formula & space group & system & method & result & experiment \\
\hline
Pd3Cu & I4/mmm & - & r2SCAN meta-GGA & atomic volume 14.2 A^3/atom & - \\
zinc-blende aluminium arsenide & - & - & PET-MAD-S 1.6 (machine-learned potential) & atomic volume 22.9 A^3/atom & volume 22.67 Å³/atom (diffraction) \\
monoclinic Al1 As3 In3 P1 & #6 & - & DFT (PBEsol) & E$_f$ -0.26 eV/atom & - \\
orthorhombic C1 Si9 & #44 & - & PET-OMat-S (machine-learned potential) & E$_f$ 0.11 eV/atom & - \\
tetragonal Bi2 Ge1 Te4 & #119 & - & PBE+rVV10L & calculated electronic band gap 0.00 eV & Bi2 Ge1 Te4 (R-3m): band gap 0.18 eV \\
MgZnO2 & P3m1 & -2% uniaxial strain along [0001] & DFT (PBEsol) & strain energy per atom 1.672 meV/atom; uniaxial stress (tension positive) -1.861 GPa & - \\
BN & - & sheet, +0.75% biaxial strain in its plane & HSEsol & electron affinity 0.93 eV & - \\
tetragonal Hf1 O6 Sn1 Sr2 & #124 & - & PBE0 & calculated electronic band gap 6.11 eV & - \\